ordered Si0.125Ge0.875 in Cm, monoclinic, biaxially strained by +1% in the (010) plane by PET-OMAD-S (machine-learned potential) -> volume 22.7 Å³/atom
ordered Ge1.5Si1.5N4 in Pm, monoclinic by MACE-MPA-0 (machine-learned potential) -> volume 11.6 Å³/atom
ordered Ta0.5Nb0.5Al3 in Cmmm, orthorhombic, biaxially strained by -2.25% in the (010) plane by DFT-PBEsol -> volume 15.0 Å³/atom
lutetium pyrosilicate (Lu2Si2O7) in Fd-3m, cubic, under uniaxial strain of -0.5% in the [110] direction by MACE-MPA-0 (machine-learned potential) -> volume 9.9 Å³/atom; vs observed: unstrained Lu2Si2O7 (C2/m): volume 12.51 Å³/atom (293 K, diffraction)
PbMgFeH6 in F-43m, cubic by MACE-MPA-0 (machine-learned potential) -> volume 9.2 Å³/atom
Ba2SrTi3O9 in Amm2, orthorhombic, biaxially strained by +0.8% in the (001) plane by rigid-ion Morse (force field) (remark: doubtful) -> volume 12.7 Å³/atom
Na2HCl in R-3m, rhombohedral, biaxially strained by -1% in the (10-10) plane by PET-OMat-S+D3(BJ) (machine-learned potential) -> volume 17.6 Å³/atom
paraelectric antimony sulfoiodide, under uniaxial strain of +1.2% in the [010] direction by DFT (LDA) -> volume 27.7 Å³/atom; vs observed: unstrained SbSI (Pnma): volume 29.49 Å³/atom (diffraction)